* B2 CoTi: r2SCAN elastic constant C12 101.9 GPa, elastic constant C44 89.17 GPa, largest spin moment on one atom 1.375 μB, Poisson's ratio (Hill average) 0.267, longitudinal speed of sound in a polycrystal 6.453 km/s, transverse speed of sound in a polycrystal 3.639 km/s [experiment: C12 129 GPa (rectangular parallelepiped resonance), C44 68 GPa (rectangular parallelepiped resonance)]